First-principles data

## tetragonal ordered Ca4Sn0.5Ge0.5P (No. 139), at a pressure of 3 GPa
hybrid DFT (HSE06) results
theoretical energy gap: 0.00 eV

## CaZnP (C2/m), +1% uniaxial strain along [010]
hybrid DFT (HSE06) results
theoretical direct gap E_g,dir: 1.266 eV
strain energy E_s: 0.532 meV atom⁻¹
tension-positive uniaxial stress: 0.789 GPa

## trigonal TiNi2As2 (No. 164)
r2SCAN+rVV10 results
electronic DOS in a window of about ±0.2 eV centered on the Fermi energy: 0.751 states/eV per atom

## FeGa2Al6 (P-62m)
DFT (r2SCAN) results
lowest q = 0 optical phonon frequency ν_opt (minus sign if imaginary): 93.01 cm⁻¹

## tetragonal ordered ZnS0.25Se0.5Te0.25 (No. 121), uniaxial [001] strain of -3%
r2SCAN+rVV10+SOC results
strain energy E_s: 3.086 meV atom⁻¹
tension-positive uniaxial stress: -1.379 GPa

## tetragonal CsRbGeCl4 (No. 107)
DFT (PBEsol) results
θ_D^el: 176.4 K

## tetragonal Hf4ZrRh (No. 123)
PBEsol+DMFT results
theoretical energy gap: 0.00 eV

## trigonal ordered Mg0.25Cd0.75Se0.25Te0.75 (No. 156), ε = +1.5% along [11-20], all other strain components zero
rMS-RPBEl results
strain energy E_s: 0.884 meV atom⁻¹
tension-positive uniaxial stress: 0.801 GPa

## rock-salt YP (No. 225)
BLYP results
volume per atom: 23.9 Å³ per atom
measured: volume = 22.57 Å³/atom (diffraction)

## monoclinic ordered SrCaMgAs1.5P0.5 (No. 8)
hybrid DFT (HSE06) results
heat of formation: -1.22 eV/atom

## tetragonal ordered Mg0.5Zn0.5Se0.25Te0.75 (No. 115)
hybrid DFT (HSE06) results
volume per atom: 29.7 Å³ per atom

## CsRbH2S2 (Pm), -0.75% biaxial strain in the (100) plane
DFT (PBEsol) results
strain energy E_s: 0.181 meV atom⁻¹
mean biaxial stress (tension positive): -0.140 GPa

## trigonal In4Al2P3Sb3 (No. 156), uniaxial [11-20] strain of -1.6%
DFT (r2SCAN) results
average lateral strain: 0.441 %

## monoclinic CsAgAlF6 (No. 5)
SOGGA results
heat of formation: -2.53 eV/atom

## BeAlB (F-43m)
hybrid DFT (HSE06) results
heat of formation: -0.09 eV/atom

## orthorhombic ordered Cd0.75Zn0.25Te0.25S0.75 (No. 25)
Stillinger-Weber (force field) results
incompressibility: 63 GPa

## monoclinic Cd3In2GaP3Se3 (No. 8), +0.8% equibiaxial strain in (010)
DFT (PBEsol) results
volume per atom: 25.8 Å³ per atom

## trigonal Al2CF2 (No. 164)
DFT-LDA results
remark: doubtful
ε(0): 20.2

## B3 BeSe, -2.4% equibiaxial strain in (111)
hybrid DFT (HSE06) results
theoretical energy gap: 3.29 eV
measured: unstrained BeSe (F-43m): band gap = 4.2 eV

## monoclinic AgNCO (No. 11)
DSH results
theoretical direct gap E_g,dir: 5.870 eV

## rhombohedral CaMgSe2 (No. 166)
hybrid DFT (HSE06) results
theoretical direct gap E_g,dir: 3.613 eV

## orthorhombic W2V3 (No. 69)
r2SCAN-L results
electronic DOS in a window of about ±0.2 eV centered on the Fermi energy: 1.075 states/eV per atom

## monoclinic YAgSSe (No. 4)
DFT (r2SCAN) results
closest interatomic contact involving silver: 2.622 Å

## tetragonal Ag2CdSe4 (No. 88)
DFT (PBEsol) results
remark: doubtful: the cell's symmetry or starting geometry may have kept it from a lower structure; without LO-TO splitting
maximum zone-center phonon frequency (no LO-TO splitting): 243 cm⁻¹

## tetragonal ordered Ta2.5Nb0.5Si (No. 115)
hybrid DFT (HSE06) results
remark: doubtful: the cell and its end members may not have kept one structure
formation energy referenced to the Pm-3n phases of Nb3Si and Ta3Si: -5.379 meV atom⁻¹

## BaCaPd4Zn4 (Cmmm)
DFT (r2SCAN) results
heat of formation: -0.53 eV/atom

## orthorhombic ScGaO3 (No. 54)
r2SCAN+D3(BJ)-ATM results
volume per atom: 11.5 Å³ per atom

## Au2Al2S3Se (C2)
DFT (PBEsol) results
heat of formation: -0.58 eV/atom

## trigonal CaAu2Se2 (No. 164)
hybrid DFT (HSE06) results
heat of formation: -0.73 eV/atom

## tetragonal Li2HgSiSe4 (No. 121)
DFT (r2SCAN) results
ρ_calc: 4.829 g/cm³
mean NN distance: 2.394 Å
lattice parameter a: 5.771 Å
c lattice constant: 11.53 Å
mean distance between the lithium site and the 4 closest atoms: 2.522 Å

## orthorhombic B4PAsSb2 (No. 25), at a pressure of 12 GPa
PET-OMat-S (machine-learned potential) results
volume per atom: 14.2 Å³ per atom

## tetragonal Rb2AgCl7 (No. 139)
DFT (r2SCAN) results
ρ_calc: 2.925 g/cm³
mean NN distance: 2.599 Å
lattice parameter a: 7.589 Å
c lattice constant: 10.39 Å
average distance from Rb to its 12 nearest neighbors: 3.770 Å